First-principles data

| compound | space group | lab value | theory | result |
|---|---|---|---|---|
| orthorhombic Si | #65 | Si (Fd-3m): volume 20.02 Å³/atom (298 K, diffraction) | SG4 | mean atomic volume 14.6 Å3/atom |
| rhombohedral ZnSnS3 | #148 | - | DFT-PBEsol | mean atomic volume 21.3 Å3/atom |
| trigonal BaCaLi2Zn2 | #164 | - | PET-MAD-S 1.6 (machine-learned potential) | G_Hill 8.98 GPa; aggregate Young's modulus Y (VRH) 23.91 GPa; elastic constant C11 37.73 GPa; elastic constant C12 19.14 GPa; elastic constant C13 17.12 GPa; elastic constant C33 31.53 GPa |
| trigonal ZrVCSi | #164 | - | rVV10 | E_form -0.53 eV/atom |